compound  space group  system  theory  result  experiment
Ti<sub>2</sub>Ba<sub>2</sub>O<sub>5</sub>  P4/mmm, #123  -  DFT (r2SCAN)  volume per atom 14 Å³/atom  -
Nb<sub>3</sub>Hf  Immm, #71  -  DFT (r2SCAN)  volume per atom 19 Å³/atom  -
Hf2CS MAX phase  P63/mmc  -  r²SCAN+rVV10  heat of formation -1.5 eV atom⁻¹  -
Sm8RhPd7Sb16  I-4m2  -  DFT (r2SCAN)  ρ<sub>calc</sub> 8.58 g/cc; energy relative to competing phases 65 meV atom⁻¹; density of states at the Fermi level 0.63 per eV per atom  -
MgPbP2  I-42d  -  r²SCAN+rVV10  volume per atom 26 Å³/atom  -
ordered Hf<sub>0.25</sub>Zr<sub>0.75</sub>O<sub>2</sub>  I-42m, #121  aluminum in an interstitial position  the study of a defect (r²SCAN, against HSE06's band edges, with one trapped carrier's self-interaction removed)  defect formation energy at mid-gap under the most favorable growth conditions -1.35 eV; interstitial E<sub>f</sub> at E<sub>F</sub> = E<sub>g</sub>/2 (elemental chemical potential) -1.83 eV  -
Zr<sub>2</sub>HfC<sub>2</sub>(131) surface  C2/c, #15  -  DFT (r2SCAN)  γ<sub>surf</sub> 1.9 J m⁻²  -
β-silver gallium oxide  -  -  DFT (r2SCAN)  volume per atom 14 Å³/atom  volume = 13.59 Å³/atom (293 K, diffraction)